First-principles data

| Crystal | Symmetry | Case | Theory | Remark | Result | experiment |
|---|---|---|---|---|---|---|
| Al6As3SbP2 | Cm, no. 8 | neutral vacancy on the aluminum sublattice (VAl) (site 1 of 4), 36-atom cell | GGA-PBEsol | doubtful | net μ_spin per cell 0.332 μ_B; maximum site-projected spin moment 0.056 μ_B | - |
| InGa3O6 | R3, no. 146 | neutral vacancy on the indium sublattice (VIn), 40-atom cell, from the pure elements | GGA-PBEsol | doubtful: it includes the strain energy of another functional's geometry | formation energy E_f 8.61 eV | - |
| ScNi2Si2 | I4/mmm, no. 139 | - | GGA-PBE | - | cell parameter a 3.815 angstrom; lattice parameter c 9.611 angstrom | a = 3.806, c = 9.579 Å (tetragonal) |
| NbIrSi(001) | Pnma, no. 62 | 10.9 Å film | PET-OMat-S (machine-learned potential) | - | surface energy γ 2.64 J/m^2 | - |
| TiNbC2 | P4/mmm, no. 123 | - | LDA (VWN) | - | DOS within ~0.4 eV of E_F 0.311 states/eV per atom | - |
| CaZn2AsSb(11-20) | P3m1, no. 156 | 4.3 Å film | MACE-MPA-0 (machine-learned potential) | - | surface energy γ 0.48 J/m^2 | - |
| NbSiAs | P4/nmm, no. 129 | bismuth incorporated on the arsenic sublattice (BiAs), 1 in 8 | r²SCAN | - | cell parameter a 3.531 angstrom; lattice parameter c 8.004 angstrom; average distance from the dopant site to its 9 nearest neighbors 2.946 angstrom; relative change in mean atomic volume 2.662 % | - |
| Pt2SSe3 | P2/m, no. 10 | sheet, 2 layers | PBE+D3(BJ) | - | work function 4.64 eV | - |
| Zn4La2C2AsP | P4mm, no. 99 | - | GGA-PBE | - | cell parameter a 4.011 angstrom; lattice parameter c 5.893 angstrom; ρ 5.861 g/cm³; mean nearest-neighbour distance 2.300 angstrom; mean interatomic distance between phosphorus and its 8 nearest neighbouring atoms 2.875 angstrom; mean interatomic distance between arsenic and its 8 nearest neighbouring atoms 2.889 angstrom | - |
| In2Al3As4Sb | R3m, no. 160 | - | GGA-PBEsol | - | cell parameter a 4.202 angstrom; lattice parameter c 51.38 angstrom | - |
| ZrN | - | (10-10) film, about 8 Å thick, with C for the outermost N | GGA-PBE | - | DOS within ~0.2 eV of E_F 0.391 states/eV per atom | - |
| Ca3Ag3AsP2 | P-6, no. 174 | - | HSEsol | doubtful: it includes the strain energy of another functional's geometry | energy of mixing ΔE_mix (reference states: CaAgAs and CaAgP, both in space group P-62m) 5.422 meV/atom | - |
| face-centered cubic gold(111) | - | 12.0 Å film | GGA-PBEsol | doubtful: it includes the strain energy of another functional's geometry | surface energy γ 1.03 J/m^2 | Au (fcc, Fm-3m): mean surface energy = 1.4 J/m² (solid surface tension) |
| Si2CGe | I-42d | - | MACE-MPA-0 (machine-learned potential) | - | ΔE_f 0.20 eV per atom | - |
| CoVP2(11-20) | P63/mmc, no. 194 | 4.9 Å film | MACE-MPA-0 (machine-learned potential) | - | surface energy γ 1.77 J/m^2 | - |
| SnSi3C4 | P3m1 | neutral Sn-on-Si antisite (site 1 of 3), 32-atom cell | GGA-PBEsol | - | mean radial shift ⟨Δr⟩ of the defect's first neighbours (negative if inward) 0.173 angstrom; maximum host-atom displacement 0.197 angstrom | - |
| antifluorite magnesium plumbide | - | aluminum incorporated on the lead sublattice (AlPb), 12.5% Al | LDA | - | DOS within ~0.4 eV of E_F 0.166 states/eV per atom | - |
| Hf3Si3P8 | Imm2 | neutral P vacancy (site 3 of 4), 28-atom cell, from the pure elements | r²SCAN | doubtful: it includes the strain energy of another functional's geometry | formation energy E_f 0.15 eV | - |
| HfMoO5(100) | Pmn21, no. 31 | 3.8 Å film | GGA-PBEsol | - | theoretical E_g 2.48 eV | - |
| Ti3WC2 | Ima2 | N substituting for C (next to 4 Ti and 2 W), 1 in 8 | PET-OMAD-S (machine-learned potential) | doubtful: it relaxed to a cell whose proportions differ from the given one's by over 8% | energy of substitution -1.64 eV | - |
| SrCa3 | Pm-3m, no. 221 | - | GGA-PBE | - | atomic volume 45.2 A^3/atom | - |
| bcc indium(110) | - | 7.9 Å film | GGA-PBEsol | - | surface energy γ 0.39 J/m^2 | In (I4/mmm): mean surface energy = 0.674 J/m² (high temperature, near melting point) |
| TiCrH(010) | Amm2, no. 38 | 4.8 Å film | PW91 | doubtful | theoretical E_g 0.00 eV | - |
| MnPtNi6 | Fm-3m, no. 225 | - | GGA-PBEsol | - | cell parameter a 7.126 angstrom | - |
| Ge5Si7 | R3, no. 146 | - | GGA-PBE | doubtful: it includes the strain energy of another functional's geometry | ΔE_f 0.04 eV per atom | - |
| Ta4NbN5 | P-6m2 | neutral Ta vacancy (site 1 of 2), 40-atom cell, from the pure elements | GGA-PBEsol | - | formation energy E_f 3.94 eV | - |
| LaLuTa2O8 | P2, no. 3 | - | LAK | doubtful | hole eff. mass (directional harmonic avg.) 2.542 m0 | - |
| Co3NiSi8 | Pmmm, no. 47 | - | RPBE | - | DOS within ~0.4 eV of E_F 0.261 states/eV per atom | - |
| rock-salt SnSe | Fm-3m | (001) surface, 12.0 Å film | SCAN | - | ionisation energy 4.22 eV | SnSe (orthorhombic (GeS-type, Pnma)): ionisation energy = 4.92 eV ((100) face, XPS secondary cut-off) |
| rhombohedral lanthanum oxyfluoride(0001) | R-3m, no. 166 | 20.1 Å film | PBEsol+D3(BJ) | - | E_vac − E_CBM 1.52 eV | - |
| δ-titanium nitride | - | neutral native nitrogen interstitial (N_i), 32-atom cell | LDA | - | DOS within ~0.4 eV of E_F 0.390 states/eV per atom | - |
| TlIn2SbS4 | I-42m, no. 121 | - | PET-MAD-S 1.6 (machine-learned potential) | - | maximum phonon frequency at Γ (simulation cell) 342.0 cm^-1 | - |